Simulation summary

r2SCAN+rVV10 predicts that TaV3Se8 (tantalum vanadium selenide) [R-3m, #166] has a plasma energy ħω_p of 1.55 eV, an rms Fermi velocity ⟨v_F²⟩^(1/2) of 2.31 ×10⁵ m/s, a ρλ of 52.1 ×10⁻¹⁶ Ω m², a lowest plasma frequency ωp of 0.60 eV, a maximum plasma frequency of 1.85 eV and a ρ × λ (best axis) of 37.4 ×10⁻¹⁶ Ω m².
r2SCAN meta-GGA predicts that the Sc-Zr-Zn compound Sc3ZrZn2 [P4/mmm, #123] has an interband ε2 averaged over 800–2500 nm of 27.
r2SCAN meta-GGA gives Li3Pb2PaS6 (lithium lead protactinium sulfide) [C2/m, #12] an E(VB) − E(VB−1) of 0.78 eV.
r2SCAN+rVV10 gives KLaSe2 (potassium lanthanum selenide) [R-3m, #166] an avg. Bader charge (K) of 0.80 e, an avg. Bader charge (La) of 1.86 e and an avg. Bader charge (Se) of -1.33 e.
r2SCAN meta-GGA predicts that Ce6B2C3Br3 [P2/m, #10] (remark: One compound that might be among its lowest competing phases, Ce3C2Br3 (from the Materials Project, space group C222_1, with 64 atoms in its primitive cell), went uncalculated, so the energy above the hull may be too low) has an E_above_hull of 0.0 meV/atom.
r2SCAN meta-GGA predicts that PdPt5P (palladium platinum phosphide) [P4/mmm, #123] has a shear modulus μ of 51.5 GPa, an elastic modulus of 144 GPa, a Poisson's ratio ν of 0.40, a crystallographic density Dx of 17.3 g/cm³, a bulk modulus under hydrostatic loading of 237 GPa and a universal anisotropy index (5G_V/GR + KV/KR − 6) of 2.9.
r2SCAN+rVV10 gives K3Ce3PuS8 (potassium cerium plutonium sulfide) [R-3m, #166] a plasma energy ħω_p of 0.21 eV, an rms Fermi velocity ⟨v_F²⟩^(1/2) of 0.19 ×10⁵ m/s, a ρλ of 237 ×10⁻¹⁶ Ω m², a lowest plasma frequency ωp of 0.03 eV, a maximum plasma frequency of 0.26 eV and a ρ × λ (best axis) of 159 ×10⁻¹⁶ Ω m².
r2SCAN+U predicts that Rb2CoAuO4 (rubidium cobalt gold oxide) [Amm2, #38] has an average Bader volume of Rb of 27.1 Å3, an average Bader volume of Co of 14.0 Å3, an average Bader volume of Au of 23.5 Å3 and an average Bader volume of O of 16.4 Å3.